* Mo$_{2}$ReW (Fm-3m, No. 225): r²SCAN average volume per atom 15.5 Å^3/atom
* Mg2VN3 (C2/m): r²SCAN average volume per atom 9.4 Å^3/atom
* Th3Ge2 (P4/mbm): r²SCAN average volume per atom 26.6 Å^3/atom [experiment: volume 26.51 Å³/atom (diffraction)]
* InLiNbRh (F-43m, No. 216): r²SCAN average volume per atom 15.7 Å^3/atom
* Ir$_{2}$Ni$_{2}$Rh (Immm, No. 71): r²SCAN average volume per atom 12.8 Å^3/atom
* Rb2GaAlSn4 (P21): r²SCAN average volume per atom 30.6 Å^3/atom
* InNb$_{4}$Zr$_{3}$ (P4/mmm, No. 123): r²SCAN+rVV10 average volume per atom 20.1 Å^3/atom
* Ba3La2Ge2Se4 (R-3m): r²SCAN+rVV10 average volume per atom 30.9 Å^3/atom